At the r2SCAN level, CdZn2S3 (P3m1, #156) shows a theoretical smallest direct gap of 1.797 eV.

At the rev-vdW-DF2 level, MoSeTe (P-6m2) (+2% biaxial strain in the (0001) plane) shows a theoretical smallest direct gap of 0.416 eV.

At the LDA level, Hf4ZrTiSi2O16 (P-4m2) shows a theoretical smallest direct gap of 4.046 eV.

According to PBE, YLuSe2F2 (R-3m, #166) (+1.6% equibiaxial strain in (0001)) has a theoretical smallest direct gap of 2.872 eV.

At the HSEsol level, MgSnN2 (P3m1, #156) (lattice fixed to that of MgGeN2) shows a theoretical smallest direct gap of 1.322 eV. Measurements on unstrained MgSnN2 (alloy, Fm-3m) find a band gap of 2.3 eV.

According to HSE06, TiSnS4 (P3m1, #156) has a theoretical smallest direct gap of 1.306 eV.

At the revPBE level, an ultrathin sheet of HAlO2 shows a theoretical smallest direct gap of 4.748 eV.

According to GW (G₀W₀@PBE), cubic ZnS (uniaxial strain ε = +1% along [111]) has a theoretical smallest direct gap of 3.289 eV. Experimentally, unstrained ZnS (zincblende, F-43m) has a band gap of 3.7 eV (300 K).

At the PBE level, Y3NiAlS7 (P63, #173) (AFM, alternating (0001) planes) shows a theoretical smallest direct gap of 0.849 eV.

According to HSE06+D3(BJ), 2H-SiC (P63mc) (started as wurtzite) has a theoretical smallest direct gap of 5.082 eV. When SiC (3C, F-43m) is measured, the smallest direct gap is 6.0 eV (298 K).

At the GW (G₀W₀@PBE) level, α-CsSnI3 (uniaxial strain ε = +1.6% along [001]) shows a theoretical smallest direct gap of 0.782 eV.

According to r2SCAN, an ultrathin sheet of BiSbSe3 has a theoretical smallest direct gap of 1.279 eV.

At the PBE0 level, HfSi2O6 (C2, #5) shows a theoretical smallest direct gap of 7.714 eV.

At the HSE06@PBE level, SiGe (Cm, #8) (-0.8% equibiaxial strain in (001)) shows a theoretical smallest direct gap of 1.216 eV.

According to WC, hexagonal LiI has a theoretical smallest direct gap of 4.322 eV. In experiments on LiI (P63mc), the optical gap is 6.12 eV (film, exciton spectrum).

At the PBEsol level, Cu2ZnO4 (I41/amd, #141) (-0.5% equibiaxial strain in (100)) shows a theoretical smallest direct gap of 0.428 eV.